First-principles data

Within r2SCAN meta-GGA, GdThIr<sub>2</sub>H<sub>4</sub> in Amm2 is found to have a volume of 13.1 Å³ per atom.
Within r2SCAN meta-GGA, ZrCoP in Pnma is found to have a root-mean-square Fermi velocity of 2.21 10⁵ m/s.
Within phonons alone in r2SCAN, at 300 K, BaAl<sub>4</sub> in I4/mmm is found to have a mean free path of electrons at 300 K in r2SCAN of 11.5 nm.
Within r2SCAN+rVV10, LaNiP in P-6m2 is found to have a volume of 19.0 Å³ per atom.
Within r2SCAN+rVV10, LiSn<sub>2</sub>Se<sub>3</sub> in P-3m1 is found to have an energy of formation of -0.67 eV per atom.
Within r2SCAN meta-GGA, HgMoO<sub>4</sub> (mercury(II) molybdate) in C2/c is found to have a hole mass in the heaviest direction of 3.07 mₑ, a holes' distance to the next band at their edge of 0.07 eV, an electrons' least distance to the next band, among the states near their edge of 0.08 eV, a holes' least distance to the next band, among the states near their edge of 0.00 eV, a mean mass of the heavier carrier of 1.62 mₑ and a ratio of the heavier carrier's mean mass to the lighter one's of 1.88.
Within r2SCAN meta-GGA, K<sub>2</sub>InAlF<sub>8</sub> in P1 is found to have a volume of 15.4 Å³ per atom.
Within r2SCAN meta-GGA, InBO<sub>2</sub> in P2<sub>1</sub> is found to have an electronic permittivity of 4.69.
zinc-blende ZnPo was studied in r2SCAN+rVV10, where its net moment equals 0.00 μB per atom.
TeCl<sub>4</sub> (tellurium tetrachloride) in I4<sub>1</sub>/amd was studied in r2SCAN+rVV10, where its density equals 3.66 g/cm³, its energy above competing phases equals 155 meV/atom and its cohesive energy equals 2.20 eV/atom. Experimentally, TeCl4 (C2/c) has a density of 3 g/cm³ (298 K) and a cohesive energy of 2.11 eV per atom (heats of formation).
Tl<sub>2</sub>MgCl<sub>4</sub> in I4/mmm was studied in r2SCAN+rVV10, where its computed band gap equals 4.14 eV.
Within HSE06 hybrid DFT, KHoTi<sub>2</sub>O<sub>6</sub> in C2/m (remark: 4f levels left out) is found to have a computed least direct gap of 3.73 eV.
Lu<sub>3</sub>Ir<sub>3</sub>H in Pmmm was studied in r2SCAN+rVV10, where its density equals 16.16 g/cm³, its cohesive energy equals 6.45 eV/atom and its states at Fermi level equals 0.222 per eV per atom.
LiMnP in R-3m was studied in HSE06 hybrid DFT, where its computed band gap equals 1.87 eV.
2H-molybdenum diselenide was studied in r2SCAN+D4, where its energy of formation equals -0.73 eV per atom. Measurements on MoSe2 (P63/mmc) find a formation enthalpy of -234.2 kJ/mol (powder, 298.15 K, fluorine-combustion calorimetry).
defect chalcopyrite cadmium gallium telluride was studied in HSE06 with spin-orbit coupling, where its share of the conduction edge's spins on one axis in HSE06 equals 50 %, its overall share of the conduction edge's spins on one axis in HSE06 equals 50 %, its valley splitting of the valence edge in HSE06 equals 0.000 meV and its excess of the least direct gap over the band gap with spin-orbit coupling in HSE06 equals 0.00 eV.
Within r2SCAN with independent particles and HSE06's gap, at long wavelengths, Ca<sub>3</sub>AsCl<sub>3</sub> in I4<sub>1</sub>32 is found to have a long-wave birefringence by independent particles of 0.000.
CdAl2Se4 in Fd-3m was studied in r2SCAN meta-GGA, where its density equals 4.99 g/cm³, its energy above competing phases equals 58 meV/atom and its cohesive energy equals 3.54 eV/atom. Experimentally, it has a density of 5.13 g/cm³ (spinel, calculated from X-ray cell; phase made at 4.5 GPa and 400 C).
CsIO<sub>2</sub> in Amm2 was studied in r2SCAN+rVV10, where its density equals 5.15 g/cm³, its energy above competing phases equals 264 meV/atom and its cohesive energy equals 2.93 eV/atom.
LiMg<sub>2</sub>B<sub>4</sub> in Immm was studied in r2SCAN meta-GGA, where its computed band gap equals 0.00 eV.
AlSiTe<sub>3</sub> in R-3 was studied in r2SCAN meta-GGA, where its computed Kane energy of the transition across the least direct gap equals 0.16 eV and its computed height of the onset of absorption above the band gap equals 0.24 eV.
K<sub>2</sub>NiF<sub>6</sub> (potassium hexafluoronickelate(IV)) in Fm-3m was studied in r2SCAN+rVV10, where its lowest optical vibration at Γ equals 98 cm⁻¹ and its highest vibration at Γ, with the longitudinal shift equals 691 cm⁻¹.
HfTa<sub>15</sub>O<sub>35</sub> in P1 was studied in r2SCAN meta-GGA, where its volume equals 12.9 Å³ per atom.
Y<sub>3</sub>SnC in Pm-3m was studied in r2SCAN, for the best-conducting or the mean polarisation, where its photon energy at which transitions between bands give an ε2 of 1 for the best-conducting or the mean polarisation equals 0.61 eV and its energy of the lowest plasmon for the best-conducting or the mean polarisation equals 10.20 eV.
PtBi2 in P31m was studied in r2SCAN+rVV10, where its volume equals 26.0 Å³ per atom. In experiments on PtBi2 (Pa-3), the volume is 25.09 Å³/atom (diffraction).
CeSi<sub>2</sub> (cerium disilicide) in I4<sub>1</sub>/amd was studied in r2SCAN meta-GGA (remark: the magnetic order is undecided), where its largest atomic moment equals 0.81 μB, its magnetisation equals 0.17 T, its size of the spin polarisation at Fermi level equals 14 % and its lead of parallel spins over the best other order equals 2 meV per magnetic atom.
CdSnSiSe<sub>4</sub> in I-4 was studied in r2SCAN+rVV10, where its energy of formation equals -0.50 eV per atom.
Within G0W0 from r2SCAN, Na<sub>2</sub>O<sub>2</sub> (sodium peroxide) in P-62m is found to have a least direct gap by G0W0 from r2SCAN of 6.44 eV and an excess of the least direct gap over the band gap by G0W0 from r2SCAN of 0.45 eV.
NaDyTi<sub>2</sub>O<sub>6</sub> in P2<sub>1</sub>/m was studied in r2SCAN, of the electrons alone, at long wavelengths, where its refractive index equals 2.382 and its birefringence equals 0.159.
Within r2SCAN meta-GGA, epsilon-titanium monoxide is found to have a volume of 10.3 Å³ per atom. In the lab, TiO (Fm-3m) shows a volume of 9.11 Å³/atom (diffraction).
HgHCO<sub>2</sub> in C2/m was studied in HSE06+D3, where its energy of formation equals -0.68 eV per atom.
ordered LiI<sub>0.5</sub>Br<sub>0.5</sub> in P3m1 was studied in r2SCAN+D4, where its volume equals 26.6 Å³ per atom.